Computed values

formula & space group & case & theory & average volume per atom [Å^3/atom] & observed \\
\hline
CNTi2 & No. 156 & under uniaxial strain of -1.2% in the [0001] direction & PBE & 9.8 & - \\
ZrTi4N5 & C2/m & -2% uniaxial strain along [010] & PBEsol & 9.7 & - \\
Co3Si4V2 & No. 164 & - & PBEsol & 12.9 & - \\
ordered K0.5Li0.5NbO3 & No. 146 & - & PBEsol & 12.4 & - \\
BaHf2Ni2O8 & No. 148 & - & PBE+U & 15.2 & - \\
ordered In0.5GaAl0.5O3 & No. 8 & - & PBEsol & 11.1 & - \\
VSe & Cmcm & - & r2SCAN & 18.4 & VSe (P63/mmc): volume = 16.59 Å³/atom (diffraction) \\
AgCu2Sn & F-43m & - & PBE & 16.4 & - \\